## MgCu2Zn2 (R-3m)
DFT (r2SCAN) results
mean atomic volume: 13.7 Å^3/atom

## CrIr2Al8 (Immm)
DFT (r2SCAN) results
mean atomic volume: 14.7 Å^3/atom

## C8H16N4O2 (P21/c)
r2SCAN+rVV10 results
mean atomic volume: 7.3 Å^3/atom
experimental value: volume = 8.39 Å³/atom (298 K, diffraction)

## Zn$_2$AgNb (P4/mmm)
DFT (r2SCAN) results
mean atomic volume: 15.7 Å^3/atom